1. InAlAsSb (space group #156): hybrid DFT (HSE06) calculated band gap 0.7 eV
2. Ta₂SSe₃ (space group #156): DFT-LDA (remark: doubtful: it includes the strain energy of another functional's geometry) formation energy -0.9 eV per atom
3. tantalum pentoxide (space group #65), biaxial ε_∥ = -3%, (001) plane: DFT (PBE) volume 13 Å³ per atom; vs experiment: unstrained Ta2O5 (Pmmm): volume = 12.73 Å³/atom (diffraction)
4. Pb₃CdSeTe₃ (space group #47), uniaxial strain ε = -2.4% along [010]: DFT (PBEsol) (remark: doubtful) lattice constant c 8.798 Å
5. Sn₃GeO₄ (space group #8): rVV10 formation energy -1.3 eV per atom
6. antiperovskite Sc₃InC: DFT (PBEsol) formation energy -0.7 eV per atom
7. half-Heusler NiFeSb: DFT (r2SCAN) (remark: not the ground state) lowest optical phonon at the zone centre (negative if imaginary) 179.1 cm⁻¹
8. AgCuPtSn (space group F-43m): DFT (r2SCAN) density of states within about 0.2 eV of the Fermi level 0.300 states/eV per atom, mean Fermi velocity 10.93 10⁵ m/s
9. LiMgZnMn₃O₈ (space group #160), biaxial ε_∥ = -2.25%, (0001) plane: DFT (PBEsol) density of states within about 0.4 eV of the Fermi level 0.203 states/eV per atom, spin polarisation near the Fermi level -91.62 %, largest spin moment on one atom 2.174 μB, energy relative to the unstrained cell 10.89 meV/atom, mean in-plane stress, positive in tension -7.700 GPa
10. CdHgSTe (space group #25): PBE+D4 bulk modulus 47 GPa
11. HfNb7N8 (space group P2/m): rSCAN density of states within about 0.4 eV of the Fermi level 0.387 states/eV per atom
12. Ta₅CN₄ (space group #166), 1.5 GPa: DFT (PBEsol) density of states within about 0.2 eV of the Fermi level 0.372 states/eV per atom
13. CuBiAsCl (space group #156): DFT-LDA volume 26 Å³ per atom
14. Cu₂ClI (space group #99): PBE+D3(BJ) elastic constant C13 18.42 GPa, elastic constant C33 24.07 GPa, elastic constant C44 12.88 GPa, Poisson's ratio (Hill average) 0.318
15. PbSrTi₂O₆ (space group #99): DFT (PBEsol) lowest optical phonon at the zone centre (negative if imaginary) -68.95 cm⁻¹
16. TiWCu₂ (space group #99): EAM (force field) (remark: doubtful: it relaxed to a cell whose proportions differ from the given one's by over 8%) bulk modulus 158 GPa